First-principles data

Y4BiTe3 [Fmmm] by PBEsol → mean atomic volume 29 Å^3/atom
C5H4N2O3S2 [P-1], under 0.5 GPa pressure by PET-MAD-S 1.6+D3(BJ) (machine-learned potential) (remark: doubtful: it relaxed to a cell whose proportions differ from the given one's by over 8%) → mean atomic volume 11 Å^3/atom; vs measured: C5H4N2O3S2 (P-1) at ambient pressure: volume 11.38 Å³/atom (293 K, diffraction)
C2As2O6S2 [C2/c], under 6 GPa pressure by HSE06+D3(BJ) → mean atomic volume 13 Å^3/atom
MoCo7 [Pmmm] by PBEsol → mean atomic volume 11 Å^3/atom
CoNi [Pmma], under 20 GPa pressure by PBEsol → mean atomic volume 10 Å^3/atom
TaW7 [C2/m], -1.6% uniaxial strain along [100] by r2SCAN → mean atomic volume 16 Å^3/atom
MoPt4Ni3 [I4/mmm], under 3 GPa pressure by EAM (force field) → mean atomic volume 13 Å^3/atom
USi3 [Pm-3m] by HSE06 → mean atomic volume 16 Å^3/atom; vs measured: volume 16.36 Å³/atom (diffraction)
Ag2FeCuP2O8 [P-4] by PBEsol → mean atomic volume 13 Å^3/atom
HgS [P42/mnm] by PBEsol → mean atomic volume 27 Å^3/atom; vs measured: HgS (F-43m): volume 25.05 Å³/atom (diffraction)
Ba3CaS4 [P4/mmm] by HSE06 → mean atomic volume 31 Å^3/atom
La4Zn4Al3In [Pm] by HISS → mean atomic volume 24 Å^3/atom